{"formula": "Co6Al5Ge", "sg": "Cmmm, orthorhombic", "xc": "PBEsol", "density of electronic states g(E) within roughly 0.4 eV on either side of the Fermi level [states/eV per atom]": 0.548, "spin polarisation in the vicinity of the Fermi level [%]": 20.52, "maximum atom-resolved spin moment [Bohr magnetons]": 0.288}
{"formula": "Ni4InSb", "sg": "F-43m", "xc": "LAK", "remark": "doubtful: the average over energy may be far from the value at the Fermi level itself, and can even change the other way", "density of electronic states g(E) within roughly 0.4 eV on either side of the Fermi level [states/eV per atom]": 0.692}
{"formula": "L12 TiIr3", "xc": "revTPSS", "density of electronic states g(E) within roughly 0.4 eV on either side of the Fermi level [states/eV per atom]": 0.719}
{"formula": "ScZrP2", "sg": "R-3m, rhombohedral", "xc": "LDA", "density of electronic states g(E) within roughly 0.4 eV on either side of the Fermi level [states/eV per atom]": 0.376}
{"formula": "Pt2Pd2Ni2AlGa", "sg": "Pmmm", "case": "2 + 2 superlattice", "xc": "HSE06", "remark": "doubtful: the cell isn't fully relaxed", "density of electronic states g(E) within roughly 0.4 eV on either side of the Fermi level [states/eV per atom]": 0.219, "spin polarisation in the vicinity of the Fermi level [%]": -19.39, "maximum atom-resolved spin moment [Bohr magnetons]": 0.963}
{"formula": "Pt10InPb", "sg": "Pmmm", "xc": "r2SCAN", "density of electronic states g(E) within roughly 0.4 eV on either side of the Fermi level [states/eV per atom]": 0.802}
{"formula": "MgCdTeSe", "sg": "P4/mmm", "case": "1 + 1 superlattice", "xc": "r2SCAN", "density of electronic states g(E) within roughly 0.4 eV on either side of the Fermi level [states/eV per atom]": 0.163}
{"formula": "Zr4Ag", "sg": "I4/mmm, tetragonal", "xc": "HSEsol", "density of electronic states g(E) within roughly 0.4 eV on either side of the Fermi level [states/eV per atom]": 0.775}
{"formula": "Ta5Mn", "sg": "Cmmm, orthorhombic", "xc": "MS-PBEl", "density of electronic states g(E) within roughly 0.4 eV on either side of the Fermi level [states/eV per atom]": 0.962}
{"formula": "CrWB8", "sg": "Pmn2_1, orthorhombic", "case": "2 + 2 superlattice", "xc": "r2SCAN", "density of electronic states g(E) within roughly 0.4 eV on either side of the Fermi level [states/eV per atom]": 0.112}
{"formula": "tetragonal dimolybdenum boride", "xc": "LDA", "density of electronic states g(E) within roughly 0.4 eV on either side of the Fermi level [states/eV per atom]": 0.648}
{"formula": "Ta3Al", "sg": "Cmcm, orthorhombic", "xc": "PBEsol", "density of electronic states g(E) within roughly 0.4 eV on either side of the Fermi level [states/eV per atom]": 0.610}
{"formula": "TiW2N", "sg": "P4/nmm", "xc": "TPSS", "density of electronic states g(E) within roughly 0.4 eV on either side of the Fermi level [states/eV per atom]": 0.590}
{"formula": "AlB2-type magnesium diboride", "lab value": "shear modulus 115.6 GPa (polycrystal, 295 K, resonant ultrasound spectroscopy), Young's modulus 273.5 GPa (ceramic, resonant ultrasound spectroscopy)", "xc": "PBEsol", "density of electronic states g(E) within roughly 0.4 eV on either side of the Fermi level [states/eV per atom]": 0.228, "Voigt–Reuss–Hill shear modulus [GPa]": 124.9, "VRH-averaged elastic modulus E [GPa]": 294.6, "C11 [GPa]": 435.5, "C12 [GPa]": 56.14, "C13 [GPa]": 43.67}
{"formula": "LaCoIn2Bi", "sg": "P4/mmm", "xc": "HSE06", "density of electronic states g(E) within roughly 0.4 eV on either side of the Fermi level [states/eV per atom]": 0.476, "Voigt–Reuss–Hill shear modulus [GPa]": 26.09, "VRH-averaged elastic modulus E [GPa]": 69.28, "C11 [GPa]": 136.6, "C12 [GPa]": 36.36, "C13 [GPa]": 36.29}
{"formula": "Pd2AgHg", "sg": "P4/mmm, tetragonal", "xc": "LDA", "density of electronic states g(E) within roughly 0.4 eV on either side of the Fermi level [states/eV per atom]": 0.274}
{"formula": "ordered Sc3Hf0.5Zr0.5", "sg": "Pm, monoclinic", "case": "1 + 1 superlattice", "xc": "LDA", "remark": "doubtful: the average over energy may be far from the value at the Fermi level itself, and can even change the other way", "density of electronic states g(E) within roughly 0.4 eV on either side of the Fermi level [states/eV per atom]": 1.554}
{"formula": "A15 Mo3Ge", "xc": "WC", "density of electronic states g(E) within roughly 0.4 eV on either side of the Fermi level [states/eV per atom]": 0.517}
{"formula": "Ti2AlO", "sg": "P6_3/mmc, hexagonal", "xc": "r2SCAN", "density of electronic states g(E) within roughly 0.4 eV on either side of the Fermi level [states/eV per atom]": 0.569}
{"formula": "Zr6CN2", "sg": "P-31m, trigonal", "xc": "PBEsol", "density of electronic states g(E) within roughly 0.4 eV on either side of the Fermi level [states/eV per atom]": 0.835}
{"formula": "MoPdPt", "sg": "Cmmm, orthorhombic", "case": "1 + 1 superlattice", "xc": "PBEsol", "density of electronic states g(E) within roughly 0.4 eV on either side of the Fermi level [states/eV per atom]": 0.751, "Voigt–Reuss–Hill shear modulus [GPa]": 118.2, "VRH-averaged elastic modulus E [GPa]": 307.7, "Poisson's ratio (Hill)": 0.302, "longitudinal sound velocity v_l (polycrystalline) [km s⁻¹]": 5.289, "speed of sound (shear waves, polycrystal) [km s⁻¹]": 2.819}
{"formula": "D022 NbPd3", "sg": "I4/mmm", "xc": "r2SCAN+D3(BJ)", "density of electronic states g(E) within roughly 0.4 eV on either side of the Fermi level [states/eV per atom]": 0.466}
{"formula": "TbYCuInC", "sg": "Pmmm, orthorhombic", "case": "3 + 3 superlattice", "xc": "r2SCAN", "density of electronic states g(E) within roughly 0.4 eV on either side of the Fermi level [states/eV per atom]": 0.741, "spin polarisation in the vicinity of the Fermi level [%]": -14.82, "maximum atom-resolved spin moment [Bohr magnetons]": 5.938}
{"formula": "TaZrInAl", "sg": "P4mm, tetragonal", "xc": "PBEsol", "density of electronic states g(E) within roughly 0.4 eV on either side of the Fermi level [states/eV per atom]": 0.527}
{"formula": "NbMoN", "sg": "P4/nmm, tetragonal", "xc": "TPSS", "density of electronic states g(E) within roughly 0.4 eV on either side of the Fermi level [states/eV per atom]": 0.315}
{"formula": "Mo2SiP", "sg": "P2_1/c, monoclinic", "case": "2 + 2 superlattice", "xc": "AM05", "remark": "doubtful: the average over energy may be far from the value at the Fermi level itself, and can even change the other way", "density of electronic states g(E) within roughly 0.4 eV on either side of the Fermi level [states/eV per atom]": 0.528}
{"formula": "TaTi", "sg": "P-3m1, trigonal", "case": "2 + 2 superlattice", "xc": "vdW-DF-C09", "density of electronic states g(E) within roughly 0.4 eV on either side of the Fermi level [states/eV per atom]": 1.338}
{"formula": "TaSi2 (tantalum disilicide)", "sg": "I4/mmm, tetragonal", "xc": "r2SCAN", "density of electronic states g(E) within roughly 0.4 eV on either side of the Fermi level [states/eV per atom]": 0.263}
{"formula": "WPt4", "sg": "I4/m, tetragonal", "xc": "rSCAN", "density of electronic states g(E) within roughly 0.4 eV on either side of the Fermi level [states/eV per atom]": 0.781}
{"formula": "Pt6SnPb", "sg": "R-3m, rhombohedral", "case": "2 + 2 superlattice", "xc": "rMS-RPBEl", "density of electronic states g(E) within roughly 0.4 eV on either side of the Fermi level [states/eV per atom]": 0.353}
{"formula": "MoPt2Pd2", "sg": "C2/m", "xc": "WC", "density of electronic states g(E) within roughly 0.4 eV on either side of the Fermi level [states/eV per atom]": 0.822}
{"formula": "RuInSn", "sg": "P4/mbm", "case": "1 + 1 superlattice", "xc": "PBEsol", "density of electronic states g(E) within roughly 0.4 eV on either side of the Fermi level [states/eV per atom]": 0.582}